With PW91, we obtain for the potassium lanthanum oxide KLaO$_2$ (R$\bar{3}$m) a computed maximum bandgap in the neighbourhood of the Fermi energy of 3.863 eV and a computed HOMO-LUMO energy gap ΔE$_{HL}$ of 3.863 eV.

With DFT (PBE), we obtain for a substitutional cadmium impurity at the aluminum site in ordered AlP$_{0.5}$Sb$_{0.5}$ (P$\bar{4}$m2) (1 in 16) a computed maximum bandgap in the neighbourhood of the Fermi energy of 0.388 eV and a computed HOMO-LUMO energy gap ΔE$_{HL}$ of 0.000 eV.

Calculations on a substitutional antimony impurity at the lead site (next to 1 Se and 5 Te) in ordered PbSe$_{0.2}$Te$_{0.8}$ (I4/mmm) (10% Sb) with PBE0 yield a computed maximum bandgap in the neighbourhood of the Fermi energy of 0.677 eV and a computed HOMO-LUMO energy gap ΔE$_{HL}$ of 0.000 eV.

With DFT-LDA, we obtain for ordered Sc$_{0.5}$In$_{0.5}$N (P2/m) a computed maximum bandgap in the neighbourhood of the Fermi energy of 1.126 eV and a computed HOMO-LUMO energy gap ΔE$_{HL}$ of 1.126 eV.

Calculations on ordered Hf$_{0.25}$Zr$_{0.75}$O$_2$ (Pmm2) with AM05 yield a computed maximum bandgap in the neighbourhood of the Fermi energy of 4.080 eV and a computed HOMO-LUMO energy gap ΔE$_{HL}$ of 4.080 eV.

Calculations on the barium cobalt oxide Ba$_2$CoO$_4$ (Pnma) with HSE06 hybrid DFT (remark: not the ground state; doubtful) yield a computed maximum bandgap in the neighbourhood of the Fermi energy of 2.793 eV.

As measured, Al2SiO5 (Pnma) has a band gap of 9.1 eV (single crystal, XPS valence edge plus core-level electron energy loss onset). With HSE06@PBE, we obtain for sillimanite (Al$_2$SiO$_5$) (Pnma) a computed maximum bandgap in the neighbourhood of the Fermi energy of 7.089 eV and a computed HOMO-LUMO energy gap ΔE$_{HL}$ of 7.089 eV.

Calculations on a substitutional oxygen impurity at the nitrogen site (site 3 of 5) in GaAlB$_3$N$_5$ (R3m) (20% O) with DFT (PBE) (remark: doubtful) yield a computed maximum bandgap in the neighbourhood of the Fermi energy of 0.545 eV.

Calculations on the manganese sulfide MnS (Cmc2$_1$) with r2SCAN meta-GGA yield a computed maximum bandgap in the neighbourhood of the Fermi energy of 2.385 eV and a computed HOMO-LUMO energy gap ΔE$_{HL}$ of 2.385 eV.

Calculations on the lanthanum yttrium aluminum oxide LaYAl$_2$O$_6$ (R32) with r2SCAN meta-GGA yield a computed maximum bandgap in the neighbourhood of the Fermi energy of 5.072 eV and a computed HOMO-LUMO energy gap ΔE$_{HL}$ of 5.072 eV.

Calculations on a neutral zinc-site vacancy (site 1 of 2) in magnesium cadmium zinc oxide MgCdZn$_4$O$_6$ (R3) (24-atom cell) with HSE03 (remark: doubtful: the moment doesn't fit the electron count, so bands are partly filled on this k-mesh) yield a computed maximum bandgap in the neighbourhood of the Fermi energy of 1.724 eV, a computed HOMO-LUMO energy gap ΔE$_{HL}$ of 0.000 eV, a M$_{tot}$ per cell of 1.5 μ_B and a maximum site-projected spin moment of 0.582 μ_B.

Calculations on ordered LiBr$_{0.5}$I$_{0.5}$ (P3m1) with HSE06@PBE yield a computed maximum bandgap in the neighbourhood of the Fermi energy of 5.056 eV and a computed HOMO-LUMO energy gap ΔE$_{HL}$ of 5.056 eV.

Calculations on Zn6WTeN8 (Pm) with DFT (PBE) yield a computed maximum bandgap in the neighbourhood of the Fermi energy of 1.240 eV and a computed HOMO-LUMO energy gap ΔE$_{HL}$ of 1.240 eV.

In the lab, undoped PbI2 (P-3m1) shows a band gap of 2.3 eV. With r2SCAN meta-GGA, we obtain for a substitutional tellurium impurity at the iodine site (site 3 of 6) in 6H-PbI$_2$ (P3m1) (1 in 24) a computed maximum bandgap in the neighbourhood of the Fermi energy of 2.266 eV and a computed HOMO-LUMO energy gap ΔE$_{HL}$ of 0.034 eV.

In the lab, undoped CuGaS0.5Se1.5 (alloy, I-42d) shows a band gap of 1.87 eV (experimental value quoted from Samanta). With HSE06 hybrid DFT, we obtain for a neutral S vacancy in Cu2Ga2SSe3 (C2) (32-atom cell) a computed maximum bandgap in the neighbourhood of the Fermi energy of 1.514 eV and a computed HOMO-LUMO energy gap ΔE$_{HL}$ of 1.514 eV.

Calculations on neutral interstitial oxygen in CuAu-ordered Ga$_{0.5}$Al$_{0.5}$N (32-atom cell) with HSE06@PBE yield a computed maximum bandgap in the neighbourhood of the Fermi energy of 3.677 eV and a computed HOMO-LUMO energy gap ΔE$_{HL}$ of 3.677 eV.

With HSE03, we obtain for a sheet of BiSbTe3 a computed maximum bandgap in the neighbourhood of the Fermi energy of 1.016 eV and a computed HOMO-LUMO energy gap ΔE$_{HL}$ of 1.016 eV.

Calculations on a neutral silicon-site vacancy in GeSi$_2$O$_6$ (C2) (36-atom cell) with HSE06@PBE yield a computed maximum bandgap in the neighbourhood of the Fermi energy of 2.869 eV, a computed HOMO-LUMO energy gap ΔE$_{HL}$ of 1.579 eV, a M$_{tot}$ per cell of 4 μ_B and a maximum site-projected spin moment of 0.589 μ_B.

With SCAN, we obtain for a substitutional magnesium impurity at the sodium site in sodium hydride NaH (Fm$\bar{3}$m) (1 in 16) a computed maximum bandgap in the neighbourhood of the Fermi energy of 3.642 eV and a computed HOMO-LUMO energy gap ΔE$_{HL}$ of 0.000 eV.

Calculations on ordered Sn$_{0.25}$Si$_{0.75}$C (P3m1) with GFN1-xTB (tight binding) yield a computed maximum bandgap in the neighbourhood of the Fermi energy of 2.044 eV and a computed HOMO-LUMO energy gap ΔE$_{HL}$ of 2.044 eV.

Calculations on a sheet of Ge4Se3S with DFT (PBE) yield a computed maximum bandgap in the neighbourhood of the Fermi energy of 1.214 eV and a computed HOMO-LUMO energy gap ΔE$_{HL}$ of 1.214 eV.

When GaP (F-43m) is measured, the band gap is 2.26 eV (cubic, 300 K). With DFT (PBE), we obtain for cubic GaP a computed maximum bandgap in the neighbourhood of the Fermi energy of 1.579 eV and a computed HOMO-LUMO energy gap ΔE$_{HL}$ of 1.579 eV.

Calculations on a neutral sulfur-site vacancy (site 4 of 8) in hafnium titanium tin sulfide HfTiSn$_2$S$_8$ (P3m1) (36-atom cell) with DFT-LDA yield a computed maximum bandgap in the neighbourhood of the Fermi energy of 0.251 eV and a computed HOMO-LUMO energy gap ΔE$_{HL}$ of 0.251 eV.

When undoped GeS (Pnma) is measured, the band gap is 1.8 eV (300 K). Calculations on a neutral sulfur-site vacancy in GeS (R3m) (32-atom cell) with HSE06@PBE yield a computed maximum bandgap in the neighbourhood of the Fermi energy of 0.555 eV and a computed HOMO-LUMO energy gap ΔE$_{HL}$ of 0.555 eV.

With DFT (PBE), we obtain for a substitutional gallium impurity at the zinc site in ordered Mg$_{0.5}$Zn$_{0.5}$F$_2$ (Cmmm) (1 in 4) (remark: doubtful: the moment doesn't fit the electron count, so bands are partly filled on this k-mesh) a computed maximum bandgap in the neighbourhood of the Fermi energy of 3.536 eV and a computed HOMO-LUMO energy gap ΔE$_{HL}$ of 0.000 eV.

Calculations on a neutral Te-on-S antisite in Cd3SSeTe (Imm2) (30-atom cell) with DFT (PBE) (remark: doubtful) yield a computed maximum bandgap in the neighbourhood of the Fermi energy of 0.515 eV.

With PBE0, we obtain for a substitutional selenium impurity at the tellurium site in SnGeSTe (R3m) (1 in 7) a computed maximum bandgap in the neighbourhood of the Fermi energy of 1.327 eV and a computed HOMO-LUMO energy gap ΔE$_{HL}$ of 1.327 eV.

Calculations on a substitutional titanium impurity at the aluminum site (next to 4 P) in ordered AlP$_{0.5}$As$_{0.5}$ (P$\bar{4}$m2) (1 in 16) with DFT-LDA yield a computed maximum bandgap in the neighbourhood of the Fermi energy of 0.906 eV and a computed HOMO-LUMO energy gap ΔE$_{HL}$ of 0.000 eV.

Calculations on a substitutional aluminum impurity at the germanium site in GeCS$_4$ (I$\bar{4}$) (1 in 5) with r2SCAN meta-GGA yield a computed maximum bandgap in the neighbourhood of the Fermi energy of 2.167 eV and a computed HOMO-LUMO energy gap ΔE$_{HL}$ of 0.000 eV.

Experimentally, unstrained GaAs (F-43m) has a band gap of 1.43 eV (bulk). Calculations on the gallium arsenide GaAs (Cmc2$_1$) (under +1% of biaxial strain in the (10-10) plane) with DFT (PBE) yield a computed maximum bandgap in the neighbourhood of the Fermi energy of 0.435 eV and a computed HOMO-LUMO energy gap ΔE$_{HL}$ of 0.435 eV.

Experimentally, undoped MgCl2 (R-3m) has a band gap of 9.2 eV. Calculations on neutral interstitial lithium in β-MgCl$_2$ (P$\bar{3}$m1) (27-atom cell) with PBE+D3(BJ) yield a computed maximum bandgap in the neighbourhood of the Fermi energy of 5.400 eV and a computed HOMO-LUMO energy gap ΔE$_{HL}$ of 0.000 eV.

In experiments on undoped BN (3-layer polytype, R3m), the optical gap is 5.95 eV (8 K, micro-photoluminescence). With rVV10, we obtain for neutral interstitial oxygen in r-BN (R3m) (50-atom cell) a computed maximum bandgap in the neighbourhood of the Fermi energy of 3.053 eV and a computed HOMO-LUMO energy gap ΔE$_{HL}$ of 3.053 eV.